Q: What does r2SCAN+SOC give for AuC6 [P6/mmm] (3 GPa)?
A: The N(E) within ~0.2 eV of E_F is 0.174 states/eV per atom.

Q: What does PET-OMAD-S (machine-learned potential) give for ordered Sc0.5Ga0.5N [R-3m]?
A: The heat of formation is -1.1 eV/atom.

Q: What does DFT-PBEsol give for a sheet of MgI2?
A: The orientationally averaged effective hole mass (harmonic average) is 0.568 m_e.

Task: estimate the rev-vdW-DF2 result for Ga2NP [P-6m2].
Answer: heat of formation 0.4 eV/atom

Task: estimate the PBE+D3(BJ) result for NbPtSe2Te2 [P2/m].
Answer: heat of formation -0.3 eV/atom

Q: What does MACE-MPA-0 (machine-learned potential) give for Hf3Nb2Cr3N8 [Pm]?
A: The compression modulus is 225 GPa.

Q: What does MACE-MPA-0 (machine-learned potential) give for double perovskite K2LiScF6 (6 GPa)?
A: The compression modulus is 67 GPa.

Task: estimate the PET-OMat-S+D3(BJ) (machine-learned potential) result for cubic scandium nitride.
Answer: mean atomic volume 11 Å³/atom
In the lab, it shows a volume of 10.94 Å³/atom (diffraction).